{"compound": "hcp Zn", "method": "r²SCAN", "volume [Å³ per atom]": 14, "lab value": "volume 15.21 Å³/atom (diffraction)"}
{"compound": "GaB7N8", "space_group": "Imm2, no. 44", "system": "under 1.5 GPa", "method": "rev-vdW-DF2", "volume [Å³ per atom]": 9}
{"compound": "B3InP4", "space_group": "P-4m2, no. 115", "method": "GFN1-xTB (tight binding)", "density of states within about 0.2 eV of the Fermi level [states/eV per atom]": 0.046}
{"compound": "La2ScAlO6", "space_group": "C2/m, no. 12", "system": "under biaxial strain of +3% in the (100) plane", "method": "HSE06", "computed band gap [eV]": 5.1}
{"compound": "La2CoSnO6", "space_group": "Fm-3m", "system": "at 10 GPa", "method": "PBE", "density of states within about 0.2 eV of the Fermi level [states/eV per atom]": 0.175, "spin polarisation near the Fermi level [%]": -2.98, "largest spin moment on one atom [μB]": 0.090}
{"compound": "ZrTiO4", "space_group": "P-4m2, no. 115", "method": "r²SCAN", "remark": "doubtful", "hole mass (harmonic mean over directions) [m_e]": 1.242}
{"compound": "CuGaO2", "space_group": "P4mm, no. 99", "method": "LDA", "formation energy [eV per atom]": -1.1}
{"compound": "Mg2ZrO4", "space_group": "Imma, no. 74", "system": "[010] axis strained uniaxially by +2%", "method": "MACE-MPA-0 (machine-learned potential)", "volume [Å³ per atom]": 12}
{"compound": "CSi3", "space_group": "Pmma, no. 51", "method": "GFN1-xTB (tight binding)", "volume [Å³ per atom]": 17}
{"compound": "CaPbSe2", "space_group": "R-3m, no. 166", "method": "PBEsol", "formation energy [eV per atom]": -1.3}
{"compound": "ZnCdTe2", "space_group": "P-4m2, no. 115", "system": "under biaxial strain of +2.4% in the (001) plane", "method": "PBE", "energy relative to the unstrained cell [meV/atom]": 5.590, "mean in-plane stress, positive in tension [GPa]": 1.111}
{"compound": "CuAl4", "space_group": "I4/mmm", "method": "MS2", "density of states within about 0.2 eV of the Fermi level [states/eV per atom]": 0.334}
{"compound": "Si3Ge5", "space_group": "Pm, no. 6", "system": "under biaxial strain of -1% in the (010) plane", "method": "PBEsol", "volume [Å³ per atom]": 21}
{"compound": "Mg4CdCuO6", "space_group": "P2/m", "method": "mBJ", "largest spin moment on one atom [μB]": 0.754}
{"compound": "InAlPAs", "space_group": "Pmm2, no. 25", "system": "under biaxial strain of -1.2% in the (001) plane", "method": "PBE", "volume [Å³ per atom]": 25}
{"compound": "ScNbO4", "space_group": "Cmmm, no. 65", "method": "SevenNet-0 (machine-learned potential)", "remark": "without LO-TO splitting", "highest zone-center phonon [cm⁻¹]": 743}
{"compound": "h-ScN", "method": "PET-OMAD-S (machine-learned potential)", "remark": "without LO-TO splitting", "highest zone-center phonon [cm⁻¹]": 508, "lab value": "ScN (Fm-3m): highest zone-centre phonon 340.7 cm⁻¹ (film, spectroscopic ellipsometry)"}
{"compound": "ScGaN2", "space_group": "R-3m, no. 166", "system": "keeping the ScInN2 lattice", "method": "r²SCANh", "computed smallest direct gap [eV]": 2.646}
{"compound": "TiZr2O6", "space_group": "Immm, no. 71", "system": "under 3 GPa", "method": "rigid-ion Morse (force field)", "volume [Å³ per atom]": 11}
{"compound": "ZrHfN2", "space_group": "Pmmn", "method": "RPBE", "remark": "doubtful: it includes the strain energy of another functional's geometry", "formation energy [eV per atom]": -1.6}
{"compound": "LuNi2Ga2C", "space_group": "I4/mmm, no. 139", "method": "PW91", "density of states within about 0.2 eV of the Fermi level [states/eV per atom]": 0.460}
{"compound": "ScGa2AlO6", "space_group": "R3, no. 146", "method": "LDA", "elastic Debye temperature [K]": 685.7}
{"compound": "CuCr2S4", "space_group": "Fd-3m", "method": "r²SCAN", "density of states within about 0.4 eV of the Fermi level [states/eV per atom]": 0.344, "spin polarisation near the Fermi level [%]": 68.69, "largest spin moment on one atom [μB]": 2.953}
{"compound": "NiAg2", "space_group": "Immm, no. 71", "system": "keeping the NiCu2 lattice", "method": "rSCAN", "computed band gap [eV]": 0.0}